We ran optB88-vdW on a nanosheet of ordered Al₀.₅In₀.₂₅Ga₀.₂₅Te₀.₂₅Se₀.₇₅ [Cm, no. 8] (thickness of 4 layers) and found that its calculated bandgap is 0.82 eV. When a nanosheet of Mo₃Se₂S₄ [P1, no. 1] (1L) is calculated with HSE06@PBE, the calculated bandgap is 2.21 eV. When ordered AlP₀.₅As₀.₅ [Pmc2₁, no. 26] is calculated with GW (G0W0@PBE), the calculated bandgap is 2.40 eV. We ran revPBE on the (001) face of potassium tetrafluoropalladate(II) [I4/mmm, no. 139] (slab thickness = 12.8 Å) and found that its calculated bandgap is 0.00 eV. When B4 zinc oxide is calculated with RPBE+D3, the calculated bandgap is 0.88 eV. As measured, ZnO (P63mc) has a band gap of 3.37 eV (wurtzite, bulk). We ran revPBE+D3(BJ) on the (112̄0) face of ordered Cd₀.₅Zn₀.₅Se [R3m, no. 160] (slab thickness = 4.2 Å) and found that its calculated bandgap is 2.33 eV. As measured, bulk Cd0.5Zn0.5Se (alloy, F-43m) has a band gap of 2.1 eV (experimental value quoted from Adachi's 2009 compilation). When Zn₃WN₄ [Pmn2₁, no. 31] is calculated with DFT-r2SCAN, the calculated bandgap is 2.99 eV. In the lab, Zn3WN4 (Pmn21) shows a band gap of 4.0 eV (powder, diffuse reflectance). When a sheet of tetradymite-type Sb2SeTe2 [R-3m] (2 layers) is calculated with LDA (VWN), the calculated bandgap is 0.34 eV. In experiments on bulk Sb2SeTe2 (R-3m), the band gap is 0.34 eV (296 K, optical transmission). We ran HSE06@PBE on the (100) face of strontium chloride [Pnnm, no. 58] (slab thickness = 16.5 Å) and found that its calculated bandgap is 6.35 eV. In the lab, bulk SrCl2 (Fm-3m) shows a band gap of 7.5 eV. When a (112̄0)-oriented film of thallium bismuth telluride (thickness ~11 Å, Lu replacing the outermost Bi atoms) is calculated with HSEsol, the calculated bandgap is 0.81 eV. We ran rev-vdW-DF2 on a sheet of α-SnO [P4/nmm] (1 layer) and found that its calculated bandgap is 3.03 eV. Experimentally, SnO (P4/nmm) has an optical gap of 4.2 eV (nanostructure, 1 layer, electron energy-loss onset). When a nanosheet of HfSnS₂Se₂ is calculated with RPBE, the calculated bandgap is 0.00 eV. We ran HSE06@PBE on the (11-20) surface of MgZnSSe [P3m1] (4.0 Å film) and found that its calculated bandgap is 4.05 eV. When the (100) surface of PtNiAl2 [Pmn21] (6.2 Å film) is calculated with PBE+rVV10L, the calculated bandgap is 0.00 eV. We ran DFT-PBEsol on the (112̄0) face of α-NaFeO2-type potassium bismuth sulfide (slab thickness = 8.2 Å) and found that its calculated bandgap is 2.03 eV. In experiments on KBiS2 (R-3m), the optical gap is 1.55 eV (at room temperature, by diffuse reflectance, on a powder). When vacancy-ordered double perovskite cesium hexachlorostannate is calculated with DFT-PBEsol, the calculated bandgap is 2.61 eV. As measured, Cs2SnCl6 (Fm-3m) has an optical gap of 4.53 eV (powder, diffuse reflectance). When 2H-lanthanum dibromide is calculated with DFT-PBEsol, the calculated bandgap is 0.00 eV. When Ge₃SeS₅ [C2, no. 5] is calculated with HSE06@PBE, the calculated bandgap is 3.08 eV. When the (100) face of hafnium germanate [Cmmm, no. 65] (slab thickness = 13.1 Å) is calculated with HSE06@PBE, the calculated bandgap is 2.65 eV. When NaLaHf₂O₆ [I4̄2m, no. 121] is calculated with HSE06@PBE, the calculated bandgap is 6.12 eV. We ran HSE06@PBE on the (010) face of m-zirconia (slab thickness = 10.5 Å) and found that its calculated bandgap is 3.51 eV. When bulk ZrO2 (P21/c) is measured, the band gap is 5.5 eV. We ran PBE0@PBE on a nanosheet of SiH [P3̄m1, no. 164] (1L) (remark: doubtful: differences from other cells or methods may come from unequal k-meshes, smearings or other settings) and found that its calculated bandgap is 3.61 eV. We ran RPBE on a nanosheet of BiSbS₃ and found that its calculated bandgap is 0.84 eV. When ordered Cd₀.₂₅Zn₀.₇₅O [P3m1, no. 156] is calculated with HSE06@PBE, the calculated bandgap is 1.68 eV. Experiment gives Cd0.25Zn0.75O (alloy, P63mc) a band gap of 2.46 eV (film, near-band-edge luminescence). We ran DFT-r2SCAN on stephanite (Ag₅SbS₄) and found that its calculated bandgap is 1.01 eV. In experiments on it, the band gap is 1.6 eV (stephanite). When Cs2HgTeS [Pmc21] is calculated with DFT-HSE06, the calculated bandgap is 2.59 eV. We ran DFT-PBEsol on LaB₂O₄Cl [P1̄, no. 2] and found that its calculated bandgap is 4.67 eV. When the (100) face of monoclinic gallium oxide (slab thickness = 12.1 Å) is calculated with HSE06@PBE, the calculated bandgap is 3.66 eV. In the lab, bulk Ga2O3 (β, C2/m) shows an optical gap of 4.7 eV (single crystal, (100) face, UV transmission). When a (001) film of LaSb (about 13 Å thick, with Lu for the outermost La) is calculated with DFT (LDA), the calculated bandgap is 0.00 eV. When LaYO3 [P3m1] is calculated with HSE06@PBE, the calculated bandgap is 5.86 eV. We ran DFT-HSE06 on the (001) face of diamond cubic silicon (hydrogen-terminated film, 8.2 Å thick) and found that its calculated bandgap is 2.18 eV. As measured, bulk Si (diamond cubic, Fd-3m) has a band gap of 1.12 eV (300 K, absorptance spectroscopy with Tauc analysis). When the (110) face of zinc-blende Si₀.₅Ge₀.₅ (hydrogen-terminated film, 7.8 Å thick) is calculated with HSE06@PBE, the calculated bandgap is 1.84 eV. Experiment gives Si0.5Ge0.5 (alloy, amorphous) an optical gap of 1.45 eV (film, hydrogenated a-Si,Ge:H, about 50 at.% Ge, glow discharge, Tauc plot).